First-principles data

Ti3Mo3Ge2Si (P-62m) / MACE-MPA-0 (machine-learned potential) / atomic volume: 16 Å^3/atom
Cu2CdSnSe3Te (Cm), -1% biaxial strain in the (010) plane / BEEF-vdW / atomic volume: 27 Å^3/atom
rhombohedral NaLaSn$_{2}$O$_{6}$ (R3) / r2SCAN (remark: doubtful) / atomic volume: 13 Å^3/atom
tetragonal lead monoselenide (I4/mmm) / BEEF-vdW / atomic volume: 31 Å^3/atom [measured: PbSe (Fm-3m): volume = 28.71 Å³/atom (diffraction)]
tetragonal Ca$_{4}$SnTe$_{5}$ (I4/mmm) / r2SCAN / atomic volume: 33 Å^3/atom
InGaAl2N4 (I-42m) / mBEEF / atomic volume: 12 Å^3/atom
InWN3 (P21/m) / r2SCAN (remark: doubtful: the cell may not be fully relaxed) / atomic volume: 15 Å^3/atom
orthorhombic Co$_{2}$CuAl (Fmmm) / r2SCAN / atomic volume: 12 Å^3/atom
trigonal beryllium monosulfide (P-3m1) / rev-vdW-DF2 / atomic volume: 16 Å^3/atom
orthorhombic Tl$_{3}$ClBr$_{2}$ (Immm) / PBEsol / atomic volume: 34 Å^3/atom
rhombohedral In$_{3}$Te$_{4}$ (R-3m), biaxially strained by +0.5% in the (0001) plane / rVV10 / atomic volume: 33 Å^3/atom
rhombohedral RbSrCaO$_{6}$I (R3) / rev-vdW-DF2 / atomic volume: 17 Å^3/atom
tetragonal NbCrN (P4/nmm) / OFR2 / atomic volume: 11 Å^3/atom [measured: volume = 11.36 Å³/atom (diffraction)]
tetragonal PbSiO$_{4}$ (I-4) / MACE-MPA-0 (machine-learned potential) / atomic volume: 19 Å^3/atom
monoclinic Cd$_{3}$HgSTe$_{3}$ (Pm), external pressure of 3 GPa / Stillinger-Weber (force field) / atomic volume: 30 Å^3/atom
cubic CdAu$_{2}$Sn (Fm-3m) / mBEEF / atomic volume: 20 Å^3/atom